First-principles data

According to optB88-vdW, tetragonal ordered Hf0.75Zr0.25O2 in No. 115 has a theoretical minimum direct energy gap of 4.441 eV.
At the BLYP level, monoclinic NiAgPt2Si4 in No. 6 (+3% biaxial strain in the (001) plane, other dimensions held) shows a N(E) within ~0.2 eV of EF of 0.333 states/eV per atom.
According to DFT (LDA), hexagonal Ni3PtSi2 in No. 187 (at 1.5 GPa) has a N(E) within ~0.2 eV of EF of 0.554 states/eV per atom.
According to hybrid DFT (HSE06), monoclinic Ga5NPAs3 in No. 8 has a formation energy of -0.37 eV per atom.
At the DFT-PBEsol level, quaternary Heusler CoFeCrGe shows a lowest optical phonon frequency at Γ (imaginary shown as negative) of 231.2 cm⁻¹.
At the DFT (r2SCAN) level, monoclinic BeGePSb in No. 9 shows a formation energy of -0.13 eV per atom.
At the DFT (r2SCAN) level, orthorhombic Ni2MgO5 in No. 63 (spins alternating (110) planes) shows a N(E) within ~0.4 eV of EF of 0.269 states/eV per atom, a largest local magnetic moment (spin contribution) of 1.212 μ_B and a relative energy E_rel (FM-initialized state taken as zero) of -2.72 meV per Ni atom.
According to DFT-PBEsol, monoclinic ordered ScSbSe1.5Te1.5 in No. 6 (remark: doubtful: the cells may differ in a second way, such as a distortion that only some of them made, so their differences needn't come from the stated change) has a formation energy of -0.44 eV per atom.
At the SG4 level, hexagonal Cd3Au2Y3 in No. 189 shows a formation energy of -0.59 eV per atom.
At the DFT-PBEsol level, tetragonal Ta2B in No. 140 shows a V/N of 13.4 A^3/atom. Experiment gives Ta2B (I4/mcm) a volume of 13.56 Å³/atom (diffraction).
At the DFT-PBEsol level, Sn4TiSSe9 in P3m1 (remark: doubtful: the gap is so narrow that the bands may be crossed or inverted) shows a theoretical energy gap of 0.14 eV.
At the BEEF-vdW level, hexagonal BaSe in No. 194 shows a V/N of 37.2 A^3/atom. As measured, BaSe (Fm-3m) has a volume of 35.94 Å³/atom (diffraction).
At the PET-OMat-S (machine-learned potential) level, monoclinic Ni3Ag4Co in No. 6 shows a θD from elastic constants of 263.9 K.
According to DFT (LDA), tetragonal CdAg2SiO4 in No. 82 has a N(E) within ~0.2 eV of EF of 0.044 states/eV per atom.
At the DFT (LDA) level, tetragonal SnBeLi2Se4 in No. 82 (at 0.5 GPa) shows a theoretical minimum direct energy gap of 1.790 eV.
At the SevenNet-l3i5 (machine-learned potential) level, Ge2OF2 in P42/nmc (remark: doubtful: it relaxed to a cell whose proportions differ from the given one's by over 8%) shows a V/N of 17.9 A^3/atom.
According to hybrid DFT (HSE06), rhombohedral Zn6HgS7 in No. 160 has a strong-absorption onset (α = 10 μm⁻¹) of 3.749 eV, a reflectivity R(λ = 589 nm) of 19.32 %, a real part of the complex refractive index at 589 nm of 2.567, an optical extinction coefficient at a wavelength of 589 nm of 0.058, a real part of the complex refractive index at 193 nm of 2.999 and an optical extinction coefficient at a wavelength of 193 nm of 1.025.
According to DFT (r2SCAN), trigonal Al2ZnPt2 in No. 164 (at 8 GPa) has a V/N of 15.3 A^3/atom.
According to HSEsol, trigonal LuSc3La2O9 in No. 156 has a theoretical minimum direct energy gap of 4.892 eV.
At the DFT-PBEsol level, Mn2Hf2CSi2 in I4/mmm (spins alternating (001) planes) shows a lattice parameter a of 3.747 Å, a lattice constant c of 13.28 Å, a calculated density of 9.530 g/cm3 and an average distance from each atom to its closest neighbor of 2.164 Å.
At the mBEEF level, orthorhombic Ni5IrTaTi in No. 25 (-1.5% biaxial strain in the (010) plane, other dimensions held) (remark: doubtful: the average over energy may be far from the value at the Fermi level itself, and can even change the other way) shows a N(E) within ~0.2 eV of EF of 0.316 states/eV per atom.
According to M05-2X, triclinic V2BiGaO8 in No. 2 has a theoretical minimum direct energy gap of 6.186 eV.
At the EAM (force field) level, monoclinic Pd5Ni in No. 12 shows a V/N of 14.3 A^3/atom.
At the SevenNet-l3i5 (machine-learned potential) level, rhombohedral B5PAs4 in No. 160 (remark: without LO-TO splitting) shows an ω_max(Γ) of 624 cm⁻¹.